Calculated properties

Within GGA-PBE, BAl2PAs2 [Imm2] is found to have a theoretical band gap of 0.56 eV.
In experiments on SiC (24-layer polytype, R3m), the volume is 10.37 Å³/atom (diffraction). SiC [R-3m, No. 166] was studied in SevenNet-0 (machine-learned potential), where its volume equals 10.7 Å³/atom.
HfV₂O₆ [C222, No. 21] was studied in r²SCAN, where its density of states within about 0.2 eV of the Fermi level equals 0.179 states/eV per atom, its spin polarisation near the Fermi level equals 100 % and its largest spin moment on one atom equals 0.999 μB.
Within GGA-PBE, In4P2AsSb [Amm2] is found to have a bulk modulus of 49 GPa.
Experimentally, CaCO3 (R-3c) has a volume of 12.26 Å³/atom (diffraction). CaCO₃ [P321, No. 150] was studied in MACE-MPA-0 (machine-learned potential), where its volume equals 12.7 Å³/atom.
As measured, HfV2 (Fd-3m) has a volume of 16.80 Å³/atom (diffraction). Within GGA-PBEsol, C15 HfV₂ [Fd-3m, No. 227] is found to have a volume of 15.8 Å³/atom.
D022 TaAl3 [I4/mmm] was studied in GGA-PBEsol, where its density of states within about 0.2 eV of the Fermi level equals 0.156 states/eV per atom and its mean Fermi velocity equals 3.452 10⁵ m/s.
La₂MnAlO₆ [P4/mmm, No. 123] (at 4 gigapascals) was studied in GGA-PBE, where its change in volume equals -2.093 %.